First-principles data

| formula | symmetry | case | functional | remark | result | measured |
|---|---|---|---|---|---|---|
| Sn2PbSi | Pmm2 | +2.25% uniaxial strain along [010] | PET-OMAD-S (machine-learned potential) | - | atomic volume 32.4 Å3/atom | - |
| AgZn2InSe4 | Cm | - | DFT-LDA | doubtful: it includes the strain energy of another functional's geometry | E_form -0.44 eV per atom | - |
| bcc caesium | - | -0.8% uniaxial strain along [001] | vdW-DF2 | - | atomic volume 85.2 Å3/atom | unstrained Cs (Im-3m): volume 110.45 Å³/atom (5 K, diffraction) |
| monoclinic Mo3Nb | #12 | Immm order | SevenNet-0 (machine-learned potential) | - | ΔE relative to the P2/m configuration -8.766 meV per atom | - |
| orthorhombic AsGaIn2Sb2 | #44 | +2.4% biaxial strain in the (010) plane | DFT (PBEsol) | - | strain energy 9.823 meV per atom; mean in-plane stress σ∥ (positive = tensile) 2.148 GPa | - |
| orthorhombic AgCu2Ge2Ni3 | #25 | on the lattice of Ni3AgCu2Sn2 | MS2 | - | average DOS within approximately ±0.2 eV of the Fermi level 0.813 states/eV per atom | - |
| rhombohedral CaFeLu2O6 | #148 | - | DFT (PBEsol) | - | magnetization M 0.20 μB per atom | - |
| rhombohedral GaInMn2Ni4 | #166 | -3.6% uniaxial strain along [1-100] | DFT (PBEsol) | - | magnetization M 1.02 μB per atom | unstrained GaInMn2Ni4 (alloy, Fm-3m): saturation moment per atom 1.034 μB (6 K, SQUID magnetometry) |
| Pt2SSe3 | - | ultrathin sheet | DFT (PBEsol) | doubtful | conduction band minimum below the vacuum level 4.25 eV | - |
| orthorhombic AlBiInP | #25 | - | DFT (PBE) | - | unit cell dimension a 4.283 Å; length of lattice vector b 4.396 Å; lattice constant c 6.234 Å; crystal density 5.401 g/cm³; nearest-neighbor distance averaged over all atoms 2.579 Å | - |
| monoclinic O2SnZn | #11 | at 9 GPa | PBE+D3(BJ) | - | unit cell dimension a 4.620 Å; length of lattice vector b 3.253 Å; lattice constant c 7.104 Å; crystal density 6.759 g/cm³; nearest-neighbor distance averaged over all atoms 2.034 Å | - |
| cubic K2NbO6Ta | #225 | - | r2SCAN meta-GGA | - | CBM effective mass 0.42 m₀ | - |
| monoclinic Ag3Au3Sn2 | #6 | - | SevenNet-0 (machine-learned potential) | - | atomic volume 19.7 Å3/atom | - |
| monoclinic lithium metatitanate | #15 | -2.4% biaxial strain in the (001) plane | CHGNet 0.3.0 (machine-learned potential) | - | strain energy 6.177 meV per atom; mean in-plane stress σ∥ (positive = tensile) -4.773 GPa | - |
| grattarolaite (Fe3O7P) | - | -1.5% biaxial strain in the (0001) plane | DFT (PBE) | not the ground state | magnetization M 1.36 μB per atom | - |
| monoclinic GaIn3Se3Te | #6 | -0.75% biaxial strain in the (001) plane | r2SCAN+D3(BJ) | - | atomic volume 29.5 Å3/atom | - |